{"compound": "α-Ti", "space_group": "#194", "system": "+0.5% (10-10) biaxial strain", "method": "optB86b-vdW", "density of states within about 0.2 eV of the Fermi level [states/eV per atom]": 1.157, "mean Fermi velocity [10⁵ m/s]": 2.655, "Drude plasma energy (mean over directions) [eV]": 3.864, "resistivity times mean free path, ρλ (mean over directions) [10⁻¹⁶ Ω m²]": 11.61, "energy relative to the unstrained cell [meV/atom]": 0.473, "mean in-plane stress, positive in tension [GPa]": 0.894, "lab value": "unstrained Ti (P63/mmc): plasma energy = 2.52 eV (Drude fit by eye to infrared optical constants)"}